Calculations on PdNi3Si4 [Pm] (uniaxial [100] strain of +1%) with PBE yield a lattice parameter a of 5.365 angstrom, a unit cell dimension b of 3.348 angstrom, a c lattice constant of 5.794 angstrom, a crystal density of 6.299 g cm⁻³, an average distance from each atom to its closest neighbor of 2.325 angstrom and a shortest bond length from Ni to its first coordination sphere of 2.264 angstrom. With SevenNet-l3i5+D3(BJ) (machine-learned potential), we obtain for Hf2GeSiO8 [I-4m2] a cell volume per atom of 11 Å3/atom. With r²SCAN, we obtain for ordered MnNi2In0.5Ga0.5 [R-3m] (uniaxial [1-100] strain of -3.6%) a D(E) averaged from about 0.2 eV below to about 0.2 eV above EF of 0.469 states/eV per atom, a spin polarization around the Fermi energy of -24.43 % and a maximum local spin moment of 3.728 μ_B. With spline MEAM (force field), we obtain for alpha-titanium a cell volume per atom of 17 Å3/atom. Experiment gives it a volume of 17.64 Å³/atom (diffraction). With PBE+D3(BJ), we obtain for SnGeO4 [I-4m2] (+2.4% uniaxial strain along [001], other dimensions held) a computed minimum direct band gap of 0.975 eV. With r2SCAN+D3(BJ), we obtain for GeSnS3Se [P3m1] (-4.5% biaxial strain in the (0001) plane) a lattice parameter a of 3.419 angstrom, a c lattice constant of 12.27 angstrom, a crystal density of 4.899 g cm⁻³, an average distance from each atom to its closest neighbor of 2.474 angstrom, a shortest bond length from Ge to its first coordination sphere of 2.404 angstrom and a maximum distance from Ge to its first-shell neighbors of 2.407 angstrom. With PBE, we obtain for a two-dimensional (2D) nanosheet of manganese gallium sulfide (+2.25% equibiaxial in-plane strain) a D(E) averaged from about 0.2 eV below to about 0.2 eV above EF of 0.271 states/eV per atom, a spin polarization around the Fermi energy of 18.02 %, a maximum local spin moment of 3.923 μ_B, a total energy per atom referenced to zero strain of 6.263 meV/atom and a mean in-plane 2D stress (positive = tensile) of 2.772 N/m. With LDA, we obtain for rutile titania (-0.75% biaxial strain parallel to (001)) a computed band gap Eg of 1.7 eV. As measured, unstrained TiO2 (rutile, P42/mnm) has a band gap of 3.0 eV (bulk). Calculations on rutile molybdenum(IV) oxide [P42/mnm] (uniaxial [110] strain of -2%) with LDA yield a total magnetic moment per atom of 0.6 μB per atom. Calculations on a sheet of TaWMoS6 (+1.2% biaxial strain in its plane) with PBEsol yield a lowest optical phonon frequency at Γ (imaginary shown as negative) of 90.46 cm^-1. Calculations on PbCaCu2Se4 [P4/mmm] with PBE yield a heat of formation of -0.5 eV per atom. With PW91, we obtain for zinc blende gallium(III) antimonide an empirically predicted hardness HV of 4.389 GPa, a longitudinal wave speed cL in a polycrystal of 3.998 km s⁻¹, a polycrystalline shear wave velocity of 2.335 km s⁻¹ and a ΘD (elastic) of 248.6 K. In experiments on it, the Knoop hardness is 4.48 GPa (sphalerite, varies by 0.27 GPa with indenter orientation), the longitudinal speed of sound is 4.26 km/s (298 K), the transverse speed of sound is 2.52 km/s and the Debye temperature is 265 K. With r²SCAN, we obtain for InCu7O4 [C2/m] (-2% biaxial strain parallel to (001)) a maximum distance from Cu to its first-shell neighbors of 1.848 angstrom. With PBEsol, we obtain for galena (PbS) [Fm-3m] a lattice parameter a of 5.902 angstrom, a crystal density of 7.731 g cm⁻³ and an average distance from each atom to its closest neighbor of 2.951 angstrom. Experimentally, it has a = 5.94 Å (300 K) and a density of 7.6 g/cm³ (cubic, 298 K). Calculations on diselenium dibromide [Aea2] (+1.6% biaxial strain parallel to (010)) with rev-vdW-DF2 yield a lattice parameter a of 15.40 angstrom, a unit cell dimension b of 6.333 angstrom, a c lattice constant of 4.800 angstrom, a crystal density of 4.508 g cm⁻³, an average distance from each atom to its closest neighbor of 2.399 angstrom and a shortest bond length from Br to its first coordination sphere of 2.464 angstrom. When SeBr (Aea2) is measured, a = 14.069, b = 6.744, c = 5.309 Å (diffraction, on the paper's own axes). With PBEsol, we obtain for Cs2PdC2 [P-3m1] a direction-averaged hole mass mh (harmonic mean) of 0.587 mₑ.